First-principles data

Calculations on Y3SrGe4 (space group #59) with r²SCAN yield a bulk elastic modulus of 64 GPa.
Measurements on Li3TaO4 (C2/c) find a volume of 9.43 Å³/atom (293 K, diffraction). With PBE0, we obtain for lithium orthotantalate (space group #31) a volume per atom of 11.2 A^3/atom.
Calculations on a Th4Ge3Bi(001) slab (space group #47) with r²SCAN (remark: on the ThGe side of (001), N next to Th, H to Ge and Th) yield a r²SCAN barrier height ΔE‡ for dissociating adsorbed NH3 of 0.96 eV, an energy of the NH3 dissociation transition state with the r2SCAN functional of -0.1 eV and a NH3 dissociated-state energy with the fragments next to each other (r2SCAN meta-GGA) of -0.79 eV.
Calculations on Zr26Ba3Na6N39 (space group #1) with r²SCAN yield a volume per atom of 14.5 A^3/atom.